CuGaCl4 (I-4), +2% biaxial strain in the (001) plane
functional: DFT (PBEsol)
lowest optical-branch frequency at the BZ center (negative for an imaginary mode): 50.15 cm⁻¹
⟨ε∞⟩: 3.326
orientationally averaged refractive index in the long-wavelength limit: 1.824
birefringence n∥ − n⊥ relative to the optic axis: 0.071

Br₂Cl₄Fr₂NaSc (I4/mmm)
functional: TASK
harmonic average of the effective mass of holes over crystal directions: 1.743 m₀

Fe₂RuZn₃ (P4/mmm)
functional: SevenNet-l3i5 (machine-learned potential)
remark: doubtful: it relaxed to a cell whose proportions differ from the given one's by over 8%; without LO-TO splitting
top zone-centre optical mode: 248 cm⁻¹

Zn2SnSiSbAs3 (P1)
functional: hybrid DFT (HSE06)
calculated energy gap: 1.02 eV

CaTe (P63/mmc), at 1.5 GPa, started as wurtzite
functional: DFT (r2SCAN)
calculated energy gap: 2.24 eV
expt.: CaTe (Fm-3m) at ambient pressure: optical gap 4.1 eV

Al₂Au₂S₃Se (C2)
functional: HISS
remark: doubtful
harmonic average of the effective mass of holes over crystal directions: 1.362 m₀

Mg3SnTe4 (I-42m)
functional: mBEEF
remark: doubtful: it includes the strain energy of another functional's geometry
enthalpy of formation: -0.75 eV atom⁻¹

In₂Pt (I4/mcm), in the RhIn₂ lattice
functional: hybrid DFT (HSE06)
remark: doubtful
density of states within about 0.2 eV of the Fermi energy: 0.376 states/eV per atom

CdHgZn4Se6 (P3m1)
functional: DFT (LDA)
remark: doubtful: it includes the strain energy of another functional's geometry
enthalpy of formation: -0.52 eV atom⁻¹

rock-salt stannous telluride (Fm3̄m)
functional: BEEF-vdW
cell volume per atom: 34.1 Å^3/atom
expt.: volume 31.45 Å³/atom (diffraction)

Nb₄V (R3̄m)
functional: vdW-DF
density of states within about 0.2 eV of the Fermi energy: 1.672 states/eV per atom

AlNTi₂ (P6₃/mmc), +1% strain applied along the [11̄00] axis
functional: MACE-MPA-0 (machine-learned potential)
strain energy per atom: 1.078 meV/atom
uniaxial stress (+ tensile, − compressive): 2.614 GPa

Rb2PdF5 (P4/mmm)
functional: SevenNet-l3i5 (machine-learned potential)
enthalpy of formation: -2.16 eV atom⁻¹

B₂CoN₂NiY₂ (P4̄m2)
functional: HISS
calculated energy gap: 0.00 eV

COScY (P6₃mc)
functional: hybrid DFT (HSE06)
compression modulus: 143 GPa

MgYScHfO6 (R3)
functional: DFT (r2SCAN)
enthalpy of formation: -3.61 eV atom⁻¹

BaSr3O4 (Pm-3m)
functional: hybrid DFT (HSE06)
calculated energy gap: 3.94 eV

AuCaZn₃ (I4mm)
functional: PET-OMAD-S (machine-learned potential)
lowest optical-branch frequency at the BZ center (negative for an imaginary mode): 75.93 cm⁻¹

1T-nickel ditelluride
functional: PET-OMAD-S (machine-learned potential)
compression modulus: 67 GPa
expt.: bulk modulus 53.3 GPa (synchrotron powder XRD at room temperature)

CsCl-type nickel monoaluminide, sheared by +6.75% between the [001] and [110] axes
functional: optB88-vdW
remark: without LO-TO splitting
top zone-centre optical mode: 330 cm⁻¹

LiTe₂Y (P3̄m1)
functional: DFT (r2SCAN)
harmonic average of the effective mass of holes over crystal directions: 0.346 m₀

N₂TeZr₂ (P6₃/mmc)
functional: r2SCAN+rVV10
density of states within about 0.2 eV of the Fermi energy: 0.089 states/eV per atom

Ba₂IrO₆Zn (Fm3̄m), ε_biax = +2% in the (001) plane, all other strains zero
functional: hybrid DFT (HSE06)
remark: not the ground state
calculated energy gap: 1.59 eV

B₂Nb₃ (P4/mbm)
functional: DFT (PBEsol)
enthalpy of formation: -0.70 eV atom⁻¹

copper(II) metavanadate (P1̄), +0.5% strain applied along the [001] axis
functional: DFT (PBEsol)
cell volume per atom: 12.7 Å^3/atom

BaKO₆Ta₂ (Fm3̄m)
functional: DFT (PBEsol)
lowest optical-branch frequency at the BZ center (negative for an imaginary mode): 126.1 cm⁻¹

scandium orthoniobate (F4̄3m)
functional: DFT (PBEsol)
Voigt–Reuss–Hill shear modulus: 11.93 GPa
isotropic Young's modulus in the Voigt–Reuss–Hill (VRH) scheme: 34.03 GPa
second-order elastic constant C11: 87.55 GPa
second-order elastic constant C12: 71.56 GPa
second-order elastic constant C44: 15.60 GPa

CaGe₂Se₄Sr (P2/m), (001)-plane biaxial strain: +2.4%
functional: hybrid DFT (HSE06)
calculated smallest direct gap: 1.885 eV

Al3NP2 (P-4m2)
functional: PET-MAD-S 1.6 (machine-learned potential)
enthalpy of formation: -0.78 eV atom⁻¹

chalcopyrite zinc silicon nitride, (110)-plane biaxial strain: +2%
functional: GAM
⟨ε∞⟩: 4.919
orientationally averaged refractive index in the long-wavelength limit: 2.218
expt.: ZnSiN2 (Pna21): refractive index 2.179 (film, at 676.4 nm, in the basal plane, TE min guided mode, assumed to be n_x)

Se₄VZr (C2/m)
functional: DFT (r2SCAN)
calculated energy gap: 0.00 eV

AuCu (Pmma)
functional: DFT (PBEsol)
calculated energy gap: 0.00 eV